- LaRe4Ge2 (I41/amd, tetragonal): DFT-r2SCAN enthalpy of formation -0.3 eV atom⁻¹
- ScAlCO (R-3m, rhombohedral): DFT-PBEsol enthalpy of formation -1.8 eV atom⁻¹
- CaY2Co2 (R-3m, rhombohedral): DFT-PBEsol min ω_opt(Γ) 55 cm^-1, ω_max(Γ) without LO-TO splitting 266 cm^-1, ν(Ca) for oscillation in unison with its own images 80 cm^-1
- BaAg6As2 (P4/mmm, tetragonal): DFT-r2SCAN lowest principal value of ρe-ph at 300 K from the r2SCAN functional 36.64 μΩ-cm
- VO2(OH) (Cc, monoclinic): r2SCAN, of the electrons alone, at long wavelengths linear birefringence 0.420, optical index n 2.389
- LiCu2Sn (P63/mmc, hexagonal): r2SCAN, for the best-conducting or the mean polarisation (remark: above a zero of ε1 at 1.91 eV that is too damped to count) energy ħω_pl of the lowest plasma resonance (highest-conductivity or mean polarisation) 13.86 eV
- half-Heusler MgCuSb: DFT-PBEsol volume 19 Å^3/atom [experiment: volume 19.55 Å³/atom (diffraction)]
- RbHg2PBr2 (P-4m2, tetragonal): r2SCAN+rVV10 vertical energy spacing from the valence band edge to the next band below 0.73 eV, closest approach in energy of the next band to the lowest conduction band in the vicinity of the CBM 1.40 eV, minimum energy spacing between the highest and second-highest valence bands near the band edge 0.33 eV, energy separation between the CBM and the opposite-spin conduction band edge 0.00 eV, depth of the highest opposite-spin valence state below the valence band maximum 0.00 eV
- ZrAl3-type Pd3In: DFT-r2SCAN solar absorptance αs (flat surface) 34 %, plasmonic figure of merit −ε′/ε″ at 532 nm 0.62, reflectivity at 532 nm 64 %, visible light transmittance of a film 10 nm thick 23 %, ΔR between polarizations at 532 nm 2 points
- CaAl2O4 (C2, monoclinic): DFT-r2SCAN high-frequency dielectric constant ε∞ 2.77, lowest optical phonon frequency 61 cm^-1, highest zone-centre vibrational frequency including the LO shift 940 cm^-1, polar coupling factor 1/ε(∞) − 1/ε(0) 0.293
- LiBe2F5 (P21, monoclinic): r2SCAN+rVV10 volume 11 Å^3/atom
- Nb2SnSb3 (Cm, monoclinic): r2SCAN+rVV10 volume 23 Å^3/atom
- In2O (P-3m1, trigonal): HSE06+D3 net magnetization 0.0 μB/atom
- LuBi(BO3)2 (R-3, rhombohedral): DFT-r2SCAN volume 12 Å^3/atom
- TlTe2 (C2/c, monoclinic): r2SCAN+rVV10 calculated band gap Eg 0.0 eV
- AlTaO4 (Pbcn): r2SCAN, of the electrons alone, at long wavelengths optical index n 2.120, linear birefringence 0.115